First-principles data

G0W0 from r2SCAN run on cubic potassium hexafluoronickelate (K2NiF6) (space group Fm-3m, #225), start: r²SCAN finished: minimum direct G0W0 band gap (r2SCAN starting point) = 5.88 eV, difference between the direct and fundamental band gaps (G0W0 from r2SCAN) = 0.02 eV
G0W0 from r2SCAN run on rhombohedral SrPbB2O6 (space group R-3, #148), start: r²SCAN finished: minimum direct G0W0 band gap (r2SCAN starting point) = 5.08 eV, difference between the direct and fundamental band gaps (G0W0 from r2SCAN) = 0.70 eV
G0W0 from r2SCAN run on tetragonal calcium lead iodide (CaPb2I6) (space group I-4m2, #119), start: r²SCAN finished: minimum direct G0W0 band gap (r2SCAN starting point) = 2.87 eV, difference between the direct and fundamental band gaps (G0W0 from r2SCAN) = 0.00 eV
G0W0 from r2SCAN run on tetragonal LiSiBO4 (space group I-4, #82) finished: minimum direct G0W0 band gap (r2SCAN starting point) = 10.83 eV, difference between the direct and fundamental band gaps (G0W0 from r2SCAN) = 0.55 eV
G0W0 from r2SCAN run on rhombohedral YSrAsS (space group R3m, #160) finished: minimum direct G0W0 band gap (r2SCAN starting point) = 2.09 eV, difference between the direct and fundamental band gaps (G0W0 from r2SCAN) = 0.62 eV
G0W0 from r2SCAN run on scheelite-type KTcO4 (space group I41/a), start: r²SCAN finished: minimum direct G0W0 band gap (r2SCAN starting point) = 6.35 eV, difference between the direct and fundamental band gaps (G0W0 from r2SCAN) = 0.00 eV
G0W0 from r2SCAN run on tetragonal lithium selenate (Li2SeO4) (space group I-42d, #122) finished: minimum direct G0W0 band gap (r2SCAN starting point) = 7.83 eV, difference between the direct and fundamental band gaps (G0W0 from r2SCAN) = 0.02 eV
G0W0 from r2SCAN run on thiogallate-type cadmium aluminum selenide finished: minimum direct G0W0 band gap (r2SCAN starting point) = 3.71 eV, difference between the direct and fundamental band gaps (G0W0 from r2SCAN) = 0.00 eV [expt.: band gap = 3.08 eV (13 K, optical energy gap)]
G0W0 from r2SCAN run on Sc2O2S (space group P63/mmc), start: r²SCAN finished: minimum direct G0W0 band gap (r2SCAN starting point) = 4.32 eV, difference between the direct and fundamental band gaps (G0W0 from r2SCAN) = 0.46 eV